Ga5InAs6 (No. 157), +3% uniaxial strain along [11-20], other dimensions held
functional: DFT-PBEsol
remark: without LO-TO splitting
top zone-centre optical mode: 255 cm^-1

InAl3AsBi3 (No. 160)
functional: DFT-HSE06
remark: doubtful: it includes the strain energy of another functional's geometry
formation energy from the elements: -0.11 eV atom⁻¹

Ni2LiIO6 (No. 146)
functional: DFT-PBEsol
softest optical mode frequency at q = 0 (negative if unstable): 173.8 cm^-1

Al2RhPt2Ru (No. 115)
functional: DFT-HSE06
softest optical mode frequency at q = 0 (negative if unstable): 65.70 cm^-1

TiAg4Te4 (No. 121)
functional: optB88-vdW
cell volume per atom: 29.6 A^3/atom

Mn3Nb2Ti (No. 123), +1% uniaxial strain along [100], other dimensions held
functional: SevenNet-l3i5 (machine-learned potential)
strain energy: 1.097 meV atom⁻¹
σ_uniaxial (tensile > 0): 2.486 GPa

ordered Ta0.5Nb0.5S0.5Se1.5 (No. 156)
functional: HSE12s
electronic density of states near the Fermi level (within about 0.2 eV): 0.732 states/eV per atom

BaTeSe2 (No. 99), +2% biaxial strain in the (001) plane
functional: PET-OMAD-S (machine-learned potential)
strain energy: 8.360 meV atom⁻¹
mean in-plane normal stress in the tension-positive convention: 2.087 GPa

Ag2Ba (No. 191)
functional: MACE-MPA-0 (machine-learned potential)
formation energy from the elements: -0.30 eV atom⁻¹

ordered Mg0.25Cd0.25Hg0.5Te (No. 8)
functional: DFT-r2SCAN
cell volume per atom: 35.0 A^3/atom

In3AlPAs3 (R3m)
functional: TM
cell volume per atom: 26.0 A^3/atom

WNi3B4 (No. 8)
functional: PET-OMat-S (machine-learned potential)
formation energy from the elements: -0.17 eV atom⁻¹

Y2TeH4 (R-3m)
functional: r²SCAN-L
formation energy from the elements: -0.95 eV atom⁻¹

CuAu2FrSe2 (No. 12)
functional: DFT-r2SCAN
density: 7.160 g cm⁻³
nearest-neighbor distance averaged over all atoms: 2.586 Å
a-axis length: 9.229 Å
lattice parameter b: 6.535 Å
unit-cell parameter c: 6.483 Å
cell angle beta (conventional cell): 95.93 deg

MnSrF6 (No. 166)
functional: RS-DDH
magnetic moment per atom: 0.38 μ_B/atom

zinc blende ZnS
functional: PET-OMat-S+D3(BJ) (machine-learned potential)
cell volume per atom: 19.5 A^3/atom
experiment: volume 20.51 Å³/atom (diffraction)

WNbTa2C3 (No. 160)
functional: PET-OMat-S (machine-learned potential)
formation energy from the elements: -0.42 eV atom⁻¹

ordered Cs0.25Rb0.25Li0.5Br0.25Cl0.75 (No. 8)
functional: DFT-PBEsol
aggregate shear-wave velocity VS: 1.664 km s⁻¹
θD from the mean sound velocity: 180.7 K

Heusler AlNi2Ta, +1% biaxial strain in the (001) plane, other dimensions held
functional: EAM (force field)
strain energy: 2.132 meV atom⁻¹
mean in-plane normal stress in the tension-positive convention: 2.429 GPa

Sn3O2I2 (No. 12)
functional: rVV10
cell volume per atom: 27.7 A^3/atom

WHf3O8 (No. 71), on the lattice of Ir3WO8
functional: BLYP
theoretical band gap: 0.00 eV

IrPt3Si2 (No. 8)
functional: vdW-DF-cx
formation energy from the elements: -0.63 eV atom⁻¹

Sr2Se3 (No. 109), at 1 GPa
functional: mBEEF
cell volume per atom: 28.6 A^3/atom

Sc4InAlN6 (Amm2)
functional: PET-OMat-S (machine-learned potential)
formation energy from the elements: -1.39 eV atom⁻¹